DFT-PBEsol predicts that Mg6S5Te [P3m1] has an elastic tensor component C13 of 36.27 GPa, an elastic tensor component C33 of 85.79 GPa, an elastic tensor component C44 of 12.58 GPa, a VRH Poisson's ratio of 0.363, a polycrystalline P-wave velocity of 5.465 km s⁻¹ and a S-wave velocity of the polycrystalline material of 2.535 km s⁻¹. DFT-PBEsol predicts that HfSiC2 [P6_3mc] has an elastic tensor component C13 of 127.4 GPa, an elastic tensor component C33 of 267.7 GPa and an elastic tensor component C44 of 29.56 GPa. DFT-PBE predicts that TiSn3S8 [R-3m] has an elastic tensor component C13 of 19.56 GPa, an elastic tensor component C33 of 81.81 GPa, an elastic tensor component C44 of 22.53 GPa, a VRH Poisson's ratio of 0.246, a polycrystalline P-wave velocity of 4.215 km s⁻¹ and a S-wave velocity of the polycrystalline material of 2.447 km s⁻¹. DFT-PBEsol gives TiNbRu2 [P4/mmm] an elastic tensor component C13 of 195.6 GPa, an elastic tensor component C33 of 342.8 GPa, an elastic tensor component C44 of 92.94 GPa, a VRH Poisson's ratio of 0.333, a polycrystalline P-wave velocity of 6.183 km s⁻¹ and a S-wave velocity of the polycrystalline material of 3.093 km s⁻¹. vdW-DF-cx predicts that GeSe2 [P-3m1] has an elastic tensor component C13 of 32.49 GPa, an elastic tensor component C33 of 35.33 GPa, an elastic tensor component C44 of 13.90 GPa and a VRH Poisson's ratio of 0.301. DFT-PBEsol predicts that Y2AgGa [P4/mmm] has an elastic tensor component C13 of 60.81 GPa, an elastic tensor component C33 of 109.0 GPa, an elastic tensor component C44 of 44.41 GPa, a VRH Poisson's ratio of 0.297, a polycrystalline P-wave velocity of 4.258 km s⁻¹ and a S-wave velocity of the polycrystalline material of 2.288 km s⁻¹. DFT (LDA) predicts that B2Te5 [I4/m] has an elastic tensor component C13 of 13.55 GPa, an elastic tensor component C33 of 123.8 GPa, an elastic tensor component C44 of 23.08 GPa, a VRH Poisson's ratio of 0.165, a polycrystalline P-wave velocity of 3.305 km s⁻¹ and a S-wave velocity of the polycrystalline material of 2.094 km s⁻¹. DFT-PBEsol predicts that NiCuAl [P3m1] has an elastic tensor component C13 of 95.57 GPa, an elastic tensor component C33 of 300.3 GPa, an elastic tensor component C44 of 57.88 GPa, a polarization-averaged intraband plasma energy of 5.926 eV, a Drude ħω_p (ab-plane component) of 5.392 eV and an unscreened plasma frequency along c of 6.871 eV. DFT-PBEsol gives hcp Al [P63/mmc] an elastic tensor component C13 of 56.02 GPa, an elastic tensor component C33 of 123.0 GPa, an elastic tensor component C44 of 14.27 GPa, a VRH Poisson's ratio of 0.369, a polycrystalline P-wave velocity of 6.329 km s⁻¹ and a S-wave velocity of the polycrystalline material of 2.883 km s⁻¹. Experiment gives Al (Fm-3m) a Poisson's ratio of 0.34 (bulk), a longitudinal speed of sound of 6.42 km/s (approximate) and a transverse speed of sound of 3.04 km/s (polycrystal, 295 K). DFT-PBE gives PtCdS2 [P4/mmm] an elastic tensor component C13 of 44.94 GPa, an elastic tensor component C33 of 201.9 GPa, an elastic tensor component C44 of 20.41 GPa, a VRH Poisson's ratio of 0.337, a polycrystalline P-wave velocity of 4.227 km s⁻¹ and a S-wave velocity of the polycrystalline material of 2.098 km s⁻¹. DFT-PBE predicts that Pd2Si [I4/mmm] has an elastic tensor component C13 of 139.2 GPa, an elastic tensor component C33 of 184.5 GPa, an elastic tensor component C44 of 45.02 GPa, a VRH Poisson's ratio of 0.382, a polycrystalline P-wave velocity of 5.011 km s⁻¹ and a S-wave velocity of the polycrystalline material of 2.186 km s⁻¹. DFT-PBE predicts that HfZrN2 [P4/mmm] has an elastic tensor component C13 of 103.1 GPa, an elastic tensor component C33 of 570.3 GPa, an elastic tensor component C44 of 118.2 GPa, a VRH Poisson's ratio of 0.249, a polycrystalline P-wave velocity of 6.725 km s⁻¹ and a S-wave velocity of the polycrystalline material of 3.886 km s⁻¹. DFT-PBE gives MgTe3 [P-42_1m] an elastic tensor component C13 of 3.62 GPa, an elastic tensor component C33 of 10.57 GPa, an elastic tensor component C44 of 0.97 GPa and a VRH Poisson's ratio of 0.278. DFT-PBEsol gives infinite-layer SrCuO2 [P4/mmm] an elastic tensor component C13 of 47.92 GPa, an elastic tensor component C33 of 174.4 GPa, an elastic tensor component C44 of 54.41 GPa, a VRH Poisson's ratio of 0.260, a polycrystalline P-wave velocity of 6.079 km s⁻¹ and a S-wave velocity of the polycrystalline material of 3.461 km s⁻¹. GFN1-xTB (tight binding) gives SnSi5C6 [P3m1] an elastic tensor component C13 of 82.83 GPa, an elastic tensor component C33 of 425.7 GPa, an elastic tensor component C44 of 96.18 GPa, a VRH Poisson's ratio of 0.244, a theoretical Vickers hardness (H_v, empirical model) of 18.70 GPa and a polycrystalline P-wave velocity of 9.617 km s⁻¹. PBE+D3(BJ) predicts that RbBiO2 [R-3m] has an elastic tensor component C13 of 40.89 GPa, an elastic tensor component C33 of 113.4 GPa, an elastic tensor component C44 of 33.83 GPa, a VRH Poisson's ratio of 0.270, a polycrystalline P-wave velocity of 4.116 km s⁻¹ and a S-wave velocity of the polycrystalline material of 2.311 km s⁻¹. rVV10 predicts that Pb2SnI6 [P-3m1] has an elastic tensor component C13 of 12.81 GPa, an elastic tensor component C33 of 23.95 GPa, an elastic tensor component C44 of 9.26 GPa and a VRH Poisson's ratio of 0.301. DFT-PBE predicts that VMoN2 [R-3m] (remark: doubtful) has an elastic tensor component C13 of 297.3 GPa, an elastic tensor component C33 of 384.3 GPa, an elastic tensor component C44 of 151.5 GPa, a VRH Poisson's ratio of 0.360, a polycrystalline P-wave velocity of 7.695 km s⁻¹ and a S-wave velocity of the polycrystalline material of 3.599 km s⁻¹. DFT (LDA) gives SnCdSeTe [P4/mmm] an elastic tensor component C13 of 26.45 GPa, an elastic tensor component C33 of 118.0 GPa, an elastic tensor component C44 of 16.92 GPa, a VRH Poisson's ratio of 0.299, a polycrystalline P-wave velocity of 3.737 km s⁻¹ and a S-wave velocity of the polycrystalline material of 2.002 km s⁻¹. DFT-r2SCAN gives In5AlN6 [P31m] an elastic tensor component C13 of 94.91 GPa, an elastic tensor component C33 of 257.0 GPa, an elastic tensor component C44 of 58.87 GPa, a VRH Poisson's ratio of 0.309, a theoretical Vickers hardness (H_v, empirical model) of 9.938 GPa and a polycrystalline P-wave velocity of 6.056 km s⁻¹. DFT (LDA) gives KLi2BN2 [I4/mmm] an elastic tensor component C13 of 41.15 GPa, an elastic tensor component C33 of 109.2 GPa and an elastic tensor component C44 of 19.34 GPa. r2SCAN+rVV10 predicts that TiSiS4 [P-4m2] has an elastic tensor component C13 of 9.84 GPa, an elastic tensor component C33 of 31.64 GPa, an elastic tensor component C44 of 9.92 GPa and a VRH Poisson's ratio of 0.261. DFT-PBEsol gives Al2PAs [R3m] an elastic tensor component C13 of 42.20 GPa, an elastic tensor component C33 of 153.3 GPa, an elastic tensor component C44 of 37.35 GPa, a VRH Poisson's ratio of 0.272, a theoretical Vickers hardness (H_v, empirical model) of 6.417 GPa and a polycrystalline P-wave velocity of 6.652 km s⁻¹. DFT-PBEsol gives Al2AsSb [P-4m2] an elastic tensor component C13 of 46.62 GPa, an elastic tensor component C33 of 92.37 GPa, an elastic tensor component C44 of 42.46 GPa, a VRH Poisson's ratio of 0.272, a theoretical Vickers hardness (H_v, empirical model) of 5.040 GPa and a polycrystalline P-wave velocity of 5.150 km s⁻¹.